When triclinic C16H12N8Se2 (P-1) (under 1.5 GPa pressure) is calculated with HSE06+D3, the average volume per atom is 9.8 Å^3/atom. When trigonal intermetallic Fe2Al3 (P-3m1) is calculated with r²SCAN (remark: not the ground state; doubtful), the average volume per atom is 14.7 Å^3/atom. When monoclinic tantalum selenide (Ta2Se5) (C2/c) is calculated with PBEsol, the average volume per atom is 23.3 Å^3/atom. We ran SevenNet-l3i5 (machine-learned potential) on hexagonal HgTlNO3Cl2 (P6_3/mmc) and found that its average volume per atom is 22.2 Å^3/atom. We ran r²SCAN on cubic beryllium mercury sulfide (BeHg3S4) (P-43m) ((001)-plane biaxial strain: -1.2%) and found that its average volume per atom is 22.4 Å^3/atom. When trigonal ordered Sn0.5Ge0.4375Si0.0625 (P3m1) ((11-20)-plane biaxial strain: +1.5%) is calculated with GFN1-xTB (tight binding), the average volume per atom is 28.9 Å^3/atom. When rhombohedral Ba4SbO6 (R-3c) is calculated with PBEsol, the average volume per atom is 18.1 Å^3/atom. When monoclinic chromium bismuth telluride (CrBi4Te7) (C2/m) ((010)-plane biaxial strain: +0.8%) is calculated with r²SCAN, the average volume per atom is 34.6 Å^3/atom. We ran HSE06 on cubic rhenium silicide (Re3Si) (Fm-3m) and found that its average volume per atom is 13.9 Å^3/atom. We ran HSE06 on tetragonal Pb2OSe (P4/nmm) and found that its average volume per atom is 25.0 Å^3/atom. When orthorhombic yttrium gallium oxide (Y3GaO6) (Cmc2_1) is calculated with PBEsol, the average volume per atom is 13.0 Å^3/atom. We ran HSE06+D3 on CS2 (Pbcn) and found that its average volume per atom is 30.3 Å^3/atom. When IrMoO5 (Amm2) (at 2 GPa) is calculated with r²SCAN, the average volume per atom is 12.9 Å^3/atom. When trigonal Ti4Mg2CN (P-3m1) ([0001] axis strained uniaxially by -1%) is calculated with PET-OMAD-S (machine-learned potential), the average volume per atom is 14.5 Å^3/atom. We ran r²SCAN on trigonal ordered Ti1.5Zr0.5BiP (P3m1) (P3m1 chemical order, 27% hetero-pairs) and found that its average volume per atom is 19.6 Å^3/atom. We ran PBEsol on tetragonal barium magnesium nitride (Ba2MgN2) (I4/mmm) and found that its average volume per atom is 23.1 Å^3/atom. We ran rev-vdW-DF2 on rhombohedral ordered In0.5Al0.5Sb (R3m) and found that its average volume per atom is 33.2 Å^3/atom. When tetragonal In3PAs2 (I-4m2) is calculated with r2SCAN+D3(BJ), the average volume per atom is 27.0 Å^3/atom. We ran r²SCAN on tetragonal titanium vanadium platinum nitride (Ti2VPtN) (P4/mmm) ((110)-plane biaxial strain: -0.5%) and found that its average volume per atom is 13.0 Å^3/atom. We ran HSE12s on cubic intermetallic SrIn (Pm-3m) and found that its average volume per atom is 33.7 Å^3/atom. When Au4AlGa3O8 (P1) is calculated with r²SCAN, the average volume per atom is 14.6 Å^3/atom. When tetragonal intermetallic CrCo7 (P4/mmm) ((001)-plane biaxial strain: -3%) is calculated with MEAM (force field), the average volume per atom is 10.8 Å^3/atom. When CdGa4P4S (R3m) is calculated with r²SCAN, the average volume per atom is 21.1 Å^3/atom. When Hf4Ru5Zn (P4/mmm) (at 10 GPa) is calculated with r²SCAN, the average volume per atom is 15.5 Å^3/atom. When monoclinic MgSiAsP (C2) (ordered C2 structure) is calculated with SevenNet-0 (machine-learned potential), the average volume per atom is 22.6 Å^3/atom. When tetragonal intermetallic Mg3NiAu2 (P4/mmm) is calculated with r²SCAN, the average volume per atom is 16.2 Å^3/atom. We ran LAK on trigonal strontium calcium magnesium hydride (SrCaMgH6) (P3m1) and found that its average volume per atom is 11.4 Å^3/atom. When orthorhombic intermetallic FeRu3 (Pmm2) is calculated with MS-PBEl, the average volume per atom is 12.7 Å^3/atom. When orthorhombic ordered In0.25Ga0.75P0.5Sb0.5 (Cmm2) ([100] axis strained uniaxially by -1.5%) is calculated with r²SCAN, the average volume per atom is 25.5 Å^3/atom. We ran rev-vdW-DF2 on orthorhombic ScGeTe4 (Cmc2_1) (under 3 GPa pressure) and found that its average volume per atom is 26.8 Å^3/atom. We ran LDA on monoclinic C7H6Cl4N2O2 (Cc) (under 2 GPa pressure) and found that its average volume per atom is 11.0 Å^3/atom. Experiment gives C7H6Cl4N2O2 (Cc) at ambient pressure a volume of 13.28 Å³/atom (295 K, diffraction). When orthorhombic intermetallic Ta3Ni5 (Cmmm) is calculated with PET-OMat-S (machine-learned potential), the average volume per atom is 13.4 Å^3/atom.